Computed values

CaNiAs [P63/mmc]; r²SCAN; bulk modulus 82 GPa
RuReP [P6̄2m]; r²SCAN; bulk modulus 295 GPa
scheelite-type silver(I) perrhenate; r2SCAN+rVV10; bulk modulus 57 GPa [measured: bulk modulus 31 GPa]
TiTaNi6 [P-6m2]; r²SCAN; bulk modulus 230 GPa
SrBCCl [Cmce]; r²SCAN; bulk modulus 66 GPa
InCu₂Ti₂ [P4/mbm], spin-paired calculation; r²SCAN; bulk modulus 132 GPa
NaKAs₂Te₂O₁₂ [P2]; r2SCAN+rVV10; bulk modulus 71 GPa
lanthanum orthovanadate (LaVO₄) [Cmcm]; r²SCAN; bulk modulus 93 GPa [measured: LaVO4 (P21/c): bulk modulus 99 GPa (equation of state)]